Simulation summary

Al1 Cl6 In1 (C2, no. 5), +0.5% (001) biaxial strain | PET-MAD-S 1.6+D3(BJ) (machine-learned potential) | V/N: 24.5 Å3/atom
3R-NbS₂ (R3m, no. 160), +0.5% (0001) biaxial strain | r2SCAN+D3(BJ) | V/N: 19.6 Å3/atom
Sn1 Ti5 (Cmmm, no. 65) | HSE06 | V/N: 17.7 Å3/atom
Br1 I1 In2 Se2 (Cm, no. 8) | r2SCAN+D4 | V/N: 33.4 Å3/atom
Sn1 Te1 (Pnma, no. 62), at 4 gigapascals | rev-vdW-DF2 | V/N: 28.6 Å3/atom [measured: Sn1 Te1 (Fm-3m) at ambient pressure: volume = 31.55 Å³/atom (diffraction)]
Cr1 V1 (Pm3̄m, no. 221) | mBEEF | V/N: 11.9 Å3/atom
MgHfAg2 (Fm-3m) | LDA | V/N: 17.6 Å3/atom
Zn2Hg2SSeTe2 (Cmm2) | Stillinger-Weber (force field) | V/N: 27.2 Å3/atom
Au1 Ca2 Ga3 (Cm, no. 8), uniaxially strained by -0.8% along [001] | MACE-MPA-0 (machine-learned potential) | V/N: 21.8 Å3/atom
Ni2 Te1 (P6₃/mmc, no. 194) | SOGGA | V/N: 14.9 Å3/atom
In1 S1 (Pnnm, no. 58), -1.5% (010) biaxial strain | PET-MAD-S 1.6 (machine-learned potential) | V/N: 24.1 Å3/atom [measured: unstrained In1 S1 (Pnnm): volume = 23.29 Å³/atom (diffraction)]
MoPt2-type CrNi2 (Immm) | r2SCAN+rVV10 | V/N: 10.5 Å3/atom
Al2 La1 Si2 (P3̄m1, no. 164), +3% (0001) biaxial strain | HSE06 | V/N: 22.4 Å3/atom
cubic BaZrO₃ | r2SCAN | V/N: 14.9 Å3/atom [measured: volume = 14.73 Å³/atom (diffraction)]
Co3 Ni1 Zr8 (P422, no. 89) | HSE06 | V/N: 18.3 Å3/atom
Zr4NiCu (P4/mmm) | OFR2 | V/N: 18.5 Å3/atom
N3 Y2 Zr1 (P3̄m1, no. 164), at 4 gigapascals | r2SCAN+D3(BJ) | V/N: 13.2 Å3/atom
Ge3 Si5 Ti2 W2 (P4mm, no. 99) | PBEsol | V/N: 14.2 Å3/atom
Mo2 N3 V1 (R32, no. 155) | LDA | V/N: 9.3 Å3/atom
Co2 Ga1 Y3 (P4/mmm, no. 123) | HSE03 | V/N: 21.5 Å3/atom
In1 Mg3 Ni2 Rh2 (Fmmm, no. 69), +3% (100) biaxial strain | r2SCAN | V/N: 15.1 Å3/atom
N2 Si1 Zn1 (R3̄m, no. 166), at 2 gigapascals | PBEsol | V/N: 8.5 Å3/atom
ZnHg4Se2Te3 (I-4m2) | PET-MAD-S 1.6 (machine-learned potential) | V/N: 31.7 Å3/atom
LuAlB2O6 (R-3) | OFR2 | V/N: 9.5 Å3/atom
Al1 In1 P2 (P3m1, no. 156), at 2 gigapascals | mBEEF | V/N: 22.4 Å3/atom
L12 TaRh₃ | rVV10 | V/N: 15.1 Å3/atom [measured: volume = 14.38 Å³/atom (diffraction)]
Ni5 Pt1 (P6̄m2, no. 187) | MEAM (force field) | V/N: 11.9 Å3/atom
Cd5 Hg1 Se2 Te4 (P3m1, no. 156) | PBEsol | V/N: 32.2 Å3/atom
Cd1 O3 Zn2 (Imm2, no. 44) | PET-MAD-S 1.6+D3(BJ) (machine-learned potential) | V/N: 12.9 Å3/atom
Bi2 O7 Te2 (C2/m, no. 12) | BEEF-vdW | V/N: 18.1 Å3/atom
Cu1 In1 Sc2 (P4/mmm, no. 123), at 1 gigapascals | HSE03 | V/N: 19.7 Å3/atom
Ru1 V5 (Cmmm, no. 65), +0.75% (100) biaxial strain | HSE06 | V/N: 13.0 Å3/atom